We ran r²SCAN+rVV10 on trigonal BaLaPd2Sb2 (P-3m1) and found that its wavelength of the reflectance dip is 480 nm and its dip reflectivity R_dip is 29 %. When orthorhombic Ba2SnSe3F2 (Pnma) is calculated with hybrid DFT (HSE06), the calculated energy gap is 2.78 eV. As measured, Ba2SnSe3F2 (orthorhombic) has a band gap of 2.49 eV. When VPt12Sn3 (P4/mmm) is calculated with DFT (r2SCAN), the Drude plasma frequency is 2.37 eV, the vF,rms is 2.95 ×10⁵ m/s, the ρ·λ is 28.2 ×10⁻¹⁶ Ω m², the ωp,min is 1.74 eV, the ħω_p (max) is 2.62 eV and the product of resistivity and electron mean free path along the most favourable axis is 23.7 ×10⁻¹⁶ Ω m². When SrMnBi2 (I4/mmm) is calculated with r²SCAN+rVV10, the cell volume per atom is 29.9 Å^3/atom. In the lab, SrMnBi2 (I4/mmm) shows a volume of 30.32 Å³/atom (diffraction). When tetragonal IrZnGe (P4/nmm) is calculated with DFT (r2SCAN), the ρλ along the worst axis is 17.6 ×10⁻¹⁶ Ω m². When filled skutterudite NdOs4P12 is calculated with DFT (r2SCAN), the average partial charge on neodymium by Bader partitioning is 1.80 e, the average partial charge on osmium by Bader partitioning is 0.02 e and the average partial charge on phosphorus by Bader partitioning is -0.16 e. We ran DFT (r2SCAN) on Sc3Pt2Ga (P4/mmm) and found that its unscreened plasma energy of the conduction electrons is 4.85 eV, its minimum unscreened ħω_p over polarizations is 3.45 eV, its first (lowest) plasmon energy is 13.06 eV, its LSPR quality factor −ε′/ε″ (λ = 633 nm) is 0.37, its solar absorptivity of the opaque material is 40 % and its daylight transmittance of a 10 nm film is 36 %. When monoclinic C15H13N3 (P21) is calculated with r²SCAN+rVV10, the formation enthalpy is 0.03 eV atom⁻¹.